Computed values

Crystal, Symmetry, Case, Theory, Volume [Å³ per atom], observed
Be2PN3, Cmc21, -, r2SCAN, 8, -
ottemannite Sn2S3, Pnma, -, HSE06+D3, 22, volume 23.34 Å³/atom (diffraction)
Al28MgO42, R-3, spin-restricted, r2SCAN, 9, -
Pb3Zr5Te, P63/mcm, -, r2SCAN, 23, -
In3Fe3Si2, P-1, -, r2SCAN, 16, -
NaGdGa4, P-6m2, -, r2SCAN, 20, -
Hg3ZnTe4, I-42m, -, HSE06+D3, 32, -
α-GaF3, -, -, r2SCAN+U, 12, "volume 11.77 Å³/atom (293 K, diffraction)"